Calculated properties

compound  space group  system  theory  remark  result  measured
barium hafnium oxide Ba4HfO6  R-3c  +0.5% biaxial strain in the (0001) plane  SCAN  -  theoretical smallest valence-to-conduction band gap at the same k-point 3.414 eV  -
scandium yttrium nitride Sc3Y2N5  I4/mmm  -  DFT-PBEsol  -  lowest Γ-point phonon frequency excluding acoustic modes (imaginary reported as negative) 126.5 1/cm  -
W4Hf3Si5  Cm  +1.5% biaxial strain in the (001) plane, other dimensions held  DFT-PBE  -  electronic density of states near the Fermi level (within about 0.4 eV) 0.516 states/eV per atom; strain energy per atom 8.090 meV per atom; average of the two in-plane principal stresses (tension taken as positive) 4.913 GPa  -
cubic perovskite lead hafnium oxide  -  -  DFT (LDA)  -  theoretical bandgap energy 2.30 eV  PbHfO3 (perovskite, Pbam): band gap 3.4 eV (optical measurement)
ZnBaPF  P4/nmm  -  DFT-PBE  -  reciprocal of the direction-averaged inverse hole effective mass 0.484 m_0  -
intermetallic TaW  Cmmm  -  PET-MAD-S 1.6 (machine-learned potential)  -  formation energy per atom -0.06 eV atom⁻¹  -
pyrite-type titanium(IV) oxide  Pa-3  -  DFT-PBE  without LO-TO splitting  highest Γ-point phonon frequency 651 1/cm  TiO2 (rutile, P42/mnm): highest zone-centre phonon 24.78 THz (B2g mode, Raman scattering)
cubic pyrochlore lead pyrotantalate  -  -  MACE-MPA-0 (machine-learned potential)  -  V/N 14.3 A^3/atom  -
1T-TiTe2  P-3m1  -1.6% biaxial strain in the (0001) plane  r2SCAN+D3(BJ)  -  V/N 26.5 A^3/atom  unstrained TiTe2 (P-3m1): volume 26.76 Å³/atom (diffraction)
ordered WS0.75Se1.25  P3m1  +1% biaxial strain in the (0001) plane  PBE+D3(BJ)  -  a-axis lattice constant 3.264 Å; cell length c 24.98 Å; theoretical density 8.839 g cm⁻³; average distance from each atom to its closest neighbor 2.480 Å; smallest first-neighbour distance of selenium 2.532 Å; d_max from Se to its first coordination shell 2.541 Å  -
Ga2Al2PAs3  Cm  -  DFT-PBE  -  effective mass of electrons 0.09 m_0  -
germanium(II) sulfide  -  free-standing 2D crystal, +3% biaxial strain in its plane  MACE-MPA-0 (machine-learned potential)  -  lowest Γ-point phonon frequency excluding acoustic modes (imaginary reported as negative) 79.94 1/cm  -